{"compound": "Cu3MgSi4O12", "space_group": "Pmna", "method": "r2SCAN+U", "remark": "the magnetic order is undecided", "largest atomic moment [μB]": 0.74, "magnetisation [T]": 0.00, "lead of parallel spins over the best other order [meV per magnetic atom]": -2}
{"compound": "GeTaS4", "space_group": "P2/m", "method": "r2SCAN+rVV10", "density [g/cm³]": 4.97, "energy above competing phases [meV/atom]": 24, "cohesive energy [eV/atom]": 4.90, "states at Fermi level [per eV per atom]": 0.10}
{"compound": "Th5CdAs2Se2", "space_group": "R-3m", "method": "r2SCAN+rVV10", "shear modulus [GPa]": 35, "Young's modulus [GPa]": 93}
{"compound": "AuSbO", "space_group": "P-1", "method": "r2SCAN+rVV10", "volume [Å³/atom]": 18.6}
{"compound": "NbGe3", "space_group": "P-1", "method": "r2SCAN", "calculated band gap [eV]": 0.00}
{"compound": "ZrWS5", "space_group": "Pmn2_1", "method": "r2SCAN+rVV10", "energy of formation [eV/atom]": -1.16}
{"compound": "ZnInPTe", "space_group": "P3m1", "method": "r2SCAN+rVV10", "shear modulus [GPa]": 28, "Young's modulus [GPa]": 72}
{"compound": "W2N3", "space_group": "Cm", "method": "r2SCAN", "volume [Å³/atom]": 10.9}
{"compound": "AgAu6Zn2Al", "space_group": "P4/mmm", "method": "the RPA on the bulk modulus (on r2SCAN's orbitals)", "bulk modulus by the RPA [GPa]": 151}
{"compound": "CuGeP", "space_group": "Cc", "method": "HSE06", "calculated band gap [eV]": 0.00}
{"compound": "RuSF2", "space_group": "R-3m", "method": "r2SCAN+rVV10", "volume [Å³/atom]": 14.0}
{"compound": "Ag4CdFe2HfO8", "space_group": "C2/m", "method": "r2SCAN", "volume [Å³/atom]": 13.7}
{"compound": "Cd2CoO4", "space_group": "Fddd", "method": "r2SCAN", "density [g/cm³]": 6.19, "energy above competing phases [meV/atom]": 133, "cohesive energy [eV/atom]": 3.69}
{"compound": "CuFeO2", "space_group": "P-1", "lab value": "CuFeO2 (R-3m): volume = 11.41 Å³/atom (diffraction)", "method": "r2SCAN+U", "volume [Å³/atom]": 13.1}
{"compound": "CuCdSi3As5", "space_group": "P2_1", "method": "r2SCAN+rVV10", "net moment [μB/atom]": 0.00}
{"compound": "SnS3", "space_group": "P-1", "method": "r2SCAN+rVV10", "density [g/cm³]": 3.54, "energy above competing phases [meV/atom]": 15, "cohesive energy [eV/atom]": 3.55}